DFT-r2SCAN run on NbO₈P₂Rb (space group C2/m) finished: E_form = -2.66 eV per atom
DFT-r2SCAN run on Cs2H2Te (space group C2/c), -1% biaxial strain in the (010) plane finished: mean atomic volume = 35.3 Å^3/atom
r2SCAN+D3(BJ) run on F₃H (space group P2₁/m) (remark: doubtful: it relaxed to a cell whose proportions differ from the given one's by over 8%) finished: mean atomic volume = 11.0 Å^3/atom
MS2 run on Ge₂PbSi₅ (space group Pmm2) (remark: doubtful: it includes the strain energy of another functional's geometry) finished: E_form = 0.22 eV per atom
MS2 run on MoO₁₂W₃ (space group I4mm), at a pressure of 9 GPa (remark: doubtful) finished: mh* (harmonic average over directions) = 1.580 m_e
GLLB-SC run on Mg₂SSe (space group P4̄m2), -1% [100] uniaxial strain finished: electron band mass = 0.29 m_e
PBEsol+SOC run on ClLaNiO₆ (space group P312) (remark: not the ground state) finished: max. atomic spin moment ms = 1.467 μB, largest single-atom μ_orb (magnitude) = 0.117 μB
DFT-r2SCAN run on CGe₃Pb₂ (space group P3m1) finished: density = 7.305 g/cc, mean nearest-neighbour distance = 2.318 angstrom, unit-cell edge length a = 4.061 angstrom, lattice parameter c = 10.25 angstrom, mean distance between the Pb site and its first-shell neighbors = 2.623 angstrom
MN15 run on Cu2Ga4S6IBr (space group P1), at 6 GPa finished: calculated lowest direct bandgap = 4.296 eV
optB88-vdW run on Mn₂SeTe (space group P3m1) (remark: not the ground state) finished: mean atomic volume = 28.5 Å^3/atom
DFT-HSE06 run on Cd₃O₈Pb₅ (space group Cm) finished: density = 8.524 g/cc, mean nearest-neighbour distance = 2.180 angstrom, unit-cell edge length a = 10.21 angstrom, b-axis length = 9.742 angstrom, lattice parameter c = 7.393 angstrom, β angle of the conventional unit cell = 127.3 degrees
DFT-HSE06 run on Cl₂NbSe₂, 2D form, +2% in-plane uniaxial strain perpendicular to the shortest lattice vector, other dimensions fixed finished: mean nearest-neighbour distance = 2.469 angstrom, distance between the outermost atomic planes = 4.307 angstrom, shortest Nb–neighbor distance in the first coordination shell = 2.600 angstrom, longest Nb–neighbour distance in the first coordination sphere = 2.974 angstrom
DFT-HSE06 run on CsMoO₆Se (space group P312) finished: N(E) within ~0.2 eV of EF = 0.133 states/eV per atom
rSCAN run on diplatinum silicide (Pt₂Si) (space group P6₃/mmc) finished: mean atomic volume = 15.0 Å^3/atom; vs expt.: Pt2Si (I4/mmm): volume 15.49 Å³/atom (diffraction)
r2SCAN+D3(BJ) run on NbSnS4 (space group P2/m) finished: mean atomic volume = 21.8 Å^3/atom
r2SCAN+D3(BJ) run on Pd3TeSSe4 (space group P3m1), +0.5% biaxial strain in the (0001) plane finished: mean atomic volume = 20.0 Å^3/atom